1. Co3 Ge1 Pt1 Si3 in R3: PBEsol (remark: doubtful: it includes the strain energy of another functional's geometry) enthalpy of formation -0.51 eV/atom
2. CaAl2HfO6 in Imm2, +1.2% uniaxial strain along [100]: LDA hole effective mass m<sub>h</sub>* harmonically averaged over directions 1.194 m₀
3. Mg5S4Se in I-4m2: PET-OMat-S (machine-learned potential) cell volume per atom 23.8 Å3/atom
4. S2 Se1 Te3 Zn6 in P31m: PET-OMat-S (machine-learned potential) enthalpy of formation -0.57 eV/atom
5. ordered InP<sub>0.6</sub>As<sub>0.4</sub> in R3m: r2SCAN+D4 hole effective mass m<sub>h</sub>* harmonically averaged over directions 0.115 m₀
6. AlGaSb2 in P-4m2: TASK hole effective mass m<sub>h</sub>* harmonically averaged over directions 0.147 m₀
7. intermetallic Nb<sub>3</sub>W<sub>3</sub>Zn<sub>4</sub> in Amm2, (010)-plane biaxial strain: -3.6%: PET-OMat-S (machine-learned potential) energy difference ΔE with respect to the unstrained lattice 45.93 meV atom⁻¹, average in-plane stress (tensile positive) -13.43 GPa
8. barium strontium zirconium oxide BaSrZr<sub>2</sub>O<sub>6</sub> in P4/mmm, at a pressure of 4.5 GPa: PBEsol (remark: doubtful) hole effective mass m<sub>h</sub>* harmonically averaged over directions 1.192 m₀
9. tantalum iridium silicide TaIrSi<sub>2</sub> in Pmn2<sub>1</sub>: r2SCAN density of states within about 0.2 eV of the Fermi energy 0.349 states/eV per atom
10. titanium niobium silicide TiNbSi<sub>2</sub> in Cmmm, (001)-plane biaxial strain: +1.2%: LAK density of states within about 0.2 eV of the Fermi energy 0.441 states/eV per atom, energy difference ΔE with respect to the unstrained lattice 2.720 meV atom⁻¹, average in-plane stress (tensile positive) 2.388 GPa
11. C1 N1 Ta2 Ti4 in P-3m1: r2SCAN enthalpy of formation -0.74 eV/atom
12. 2H-WTe<sub>2</sub>: rVV10 calculated minimum direct band gap 0.910 eV
13. Hf2ZrTi2N5 in Imm2, -1.6% biaxial strain in the (100) plane: r2SCAN maximum distance from Ti to its first-shell neighbors 2.215 Å, strain perpendicular to the (100) plane 1.028 %
14. B-type Y<sub>2</sub>O<sub>3</sub>: MACE-MPA-0 (machine-learned potential) shear modulus (VRH average) 62.00 GPa, E<sub>VRH</sub> 162.6 GPa, total energy with respect to the Ia-3 structure 49.53 meV atom⁻¹, Voigt-Reuss-Hill Poisson ratio ν<sub>VRH</sub> 0.311, v<sub>L</sub> (polycrystal) 6.528 km s⁻¹, S-wave velocity of the polycrystalline material 3.417 km s⁻¹; vs experimental value: Y2O3 (Ia-3): shear modulus 67 GPa, Young's modulus 175 GPa (298 K), Poisson's ratio 0.29 (ceramic, Raytran yttria), longitudinal speed of sound 6.88 km/s (at room temperature, by a pulse-echo method, on a polycrystal), transverse speed of sound 3.67 km/s (polycrystal, 99.99% dense, ultrasonic pulse-echo)
15. orthorhombic PtSi in Pnma: AM05 (remark: doubtful: it includes the strain energy of another functional's geometry) enthalpy of formation -0.74 eV/atom; vs experimental value: formation enthalpy -120 kJ/mol (298.15 K)
16. w-BN in P63mc, +2.4% biaxial strain in the (0001) plane: PET-OMAD-S (machine-learned potential) energy difference ΔE with respect to the unstrained lattice 20.57 meV atom⁻¹, average in-plane stress (tensile positive) 22.02 GPa
17. hafnium selenide HfSe<sub>2</sub>, free-standing 2D crystal, +2.4% in-plane uniaxial strain perpendicular to the shortest lattice vector, other dimensions fixed: MACE-MPA-0 (machine-learned potential) energy difference ΔE with respect to the unstrained lattice 4.675 meV atom⁻¹, uniaxial membrane stress (negative in compression) 1.464 N/m
18. C40 CrSi<sub>2</sub> in P6<sub>2</sub>22, uniaxial ε_[0001] = +3%, ε<sub>⊥</sub> = 0: GW (G0W0 from PBE) calculated VBM–CBM gap 0.52 eV; vs experimental value: unstrained CrSi2 (P6222): band gap 0.35 eV
19. zirconium bromide ZrBr<sub>4</sub> in P2/c: GLLB-SC (remark: doubtful) hole effective mass m<sub>h</sub>* harmonically averaged over directions 1.282 m₀
20. lead bromide PbBr<sub>2</sub> in P-3m1: rev-vdW-DF2 cell volume per atom 35.3 Å3/atom; vs experimental value: PbBr2 (Pnma): volume 30.34 Å³/atom (diffraction)
21. Hg2Zn2SSe3 in Pm: r2SCAN hole effective mass m<sub>h</sub>* harmonically averaged over directions 0.153 m₀
22. intermetallic LiMgPt<sub>4</sub> in P-6, (0001)-plane biaxial strain: +1.2%: PBE cell volume per atom 15.5 Å3/atom
23. indium gallium aluminum antimonide In<sub>4</sub>GaAlSb<sub>6</sub> in Pm: r2SCAN calculated minimum direct band gap 0.188 eV
24. C2 Hf1 Si1 in P3m1: PBE (remark: doubtful: it includes the strain energy of another functional's geometry) enthalpy of formation -0.16 eV/atom
25. MgZnSe2 in P3m1: PBE frequency of the lowest Γ-point optical mode (negative values denote imaginary frequencies) 37.63 cm^-1, direction-averaged optical dielectric constant 5.829, isotropically averaged refractive index n(λ → ∞) 2.414
26. NiAs-type CrTe: PBEsol density of states within about 0.2 eV of the Fermi energy 0.730 states/eV per atom, spin polarization around the Fermi energy 43.20 %, maximum spin magnetic moment on a single atom 3.167 μB; vs experimental value: ordered moment 2.45 μB (NiAs type, for Cr)
27. yttrium indium nitride YIn<sub>3</sub>N<sub>4</sub> in Cmmm: MACE-MPA-0 (machine-learned potential) cell volume per atom 13.5 Å3/atom
28. B1 SiC: PBE+rVV10L (remark: doubtful: it includes the strain energy of another functional's geometry) total energy with respect to the R3m structure 716.2 meV atom⁻¹
29. Bi3 Se1 Te2 in P3m1, -4.5% [1-100] uniaxial strain: PBE+D3(BJ) strain averaged over the two transverse directions 1.622 %
30. ordered InP<sub>0.5</sub>As<sub>0.5</sub> in P-4m2, +2% [100] uniaxial strain: MACE-MPA-0 (machine-learned potential) energy difference ΔE with respect to the unstrained lattice 2.333 meV atom⁻¹, axial stress under uniaxial loading (tensile positive) 1.320 GPa
31. magnesium zirconium oxide MgZrO<sub>3</sub> in Cm, -3.6% (001) biaxial strain, out-of-plane dimension fixed: GLLB-SC (remark: doubtful) effective mass of electrons 1.62 m₀
32. C2 N4 Nb3 Zr3 in P4mm, (001)-plane biaxial strain: +1.5%: PBE (remark: doubtful) energy difference ΔE with respect to the unstrained lattice 10.26 meV atom⁻¹